Simulation summary

Within GGA-PBEsol, an isolated sheet of PbMnCl$_2$I$_2$ is found to have a conduction band minimum below the vacuum level of 4.1 eV.
Within revTPSS, trigonal Ga$_2$CS (P3m1, no. 156) is found to have a hole conductivity effective mass (directional harmonic mean) of 0.322 m0.
Within LDA, hexagonal Be (P6$_3$/mmc, no. 194) is found to have a V/N of 8 A^3/atom. Experimentally, it has a volume of 8.11 Å³/atom (diffraction).
monoclinic Bi$_2$Sc$_2$Se$_3$Te$_3$ (Cm, no. 8) (at 3 gigapascals) was studied in HSE, where its theoretical direct band gap equals 0.464 eV.
cubic CoFe intermetallic (Pm$\bar{3}$m, no. 221) was studied in r²SCAN (remark: doubtful: it includes the strain energy of another functional's geometry), where its total energy with respect to the Cmmm structure equals -95.62 meV atom⁻¹.
cubic antiperovskite Ca$_3$NBi was studied in GGA-PBEsol, where its bulk modulus K equals 59 GPa.
Within GGA-PBEsol, orthorhombic cadmium zinc tin oxide CdZnSnO$_4$ (Imma, no. 74) (remark: doubtful) is found to have a hole conductivity effective mass (directional harmonic mean) of 1.942 m0.
Within GGA-PBEsol, alpha-quartz SiO2 (P3121) (-2.4% biaxial strain in the (0001) plane) is found to have a V/N of 12 A^3/atom. In the lab, unstrained SiO2 (P3221) shows a volume of 12.58 Å³/atom (298 K, diffraction).
Within GGA-PBEsol, an isolated sheet of aluminum nitride AlN (uniaxial ε = -1.6% along the shortest lattice translation) is found to have an energy relative to the unstrained structure of 3.893 meV atom⁻¹ and a uniaxial stress as force per unit width (positive for tension) of -1.846 N/m.
orthorhombic Mo$_2$Si$_3$Ge (Amm2, no. 38) was studied in PET-OMAD-S (machine-learned potential), where its V/N equals 14 A^3/atom.
Mn2AlC2 (Cmmm) (on the lattice of Mn2AlB2) was studied in r²SCAN, where its electronic DOS in a window of about ±0.2 eV centered on the Fermi energy equals 0.388 states/eV per atom, its spin polarization P close to the Fermi level equals -11.53 % and its maximum site-projected spin moment equals 1.894 μ_B.
Within GGA-PBEsol, tetragonal yttrium tantalum oxide YTaO$_4$ (P$\bar{4}$m2, no. 115) (at 10 gigapascals) is found to have a volumetric strain of -4.673 %.
InGa5Al2N8 (I-4m2) (+1% biaxial strain in the (001) plane, other dimensions held) was studied in MACE-MPA-0+D3(BJ) (machine-learned potential), where its energy relative to the unstrained structure equals 2.585 meV atom⁻¹ and its mean in-plane normal stress in the tension-positive convention equals 3.568 GPa.
monoclinic Eu$_3$B$_2$Se$_6$ (C2/c, no. 15) was studied in PBE+U, where its cell parameter a equals 10.61 Å, its cell parameter along the b axis equals 6.976 Å, its lattice parameter c equals 16.25 Å and its lattice parameter β (conventional cell) equals 103.0 deg.
Within GGA-PBEsol, hexagonal GeO$_2$ (P6$_2$22, no. 180) (in the TiO$_2$ lattice) (remark: without LO-TO splitting) is found to have a highest optical phonon frequency at Γ of 827 1/cm. As measured, unstrained GeO2 (rutile, P42/mnm) has a highest zone-centre phonon of 870 cm⁻¹ (B2g Raman).
Within SevenNet-l3i5 (machine-learned potential), cubic hafnium chromium nitride Hf$_3$CrN$_4$ (Pm$\bar{3}$m, no. 221) (in the Hf$_3$TiN$_4$ lattice) is found to have a bulk modulus K of 232 GPa.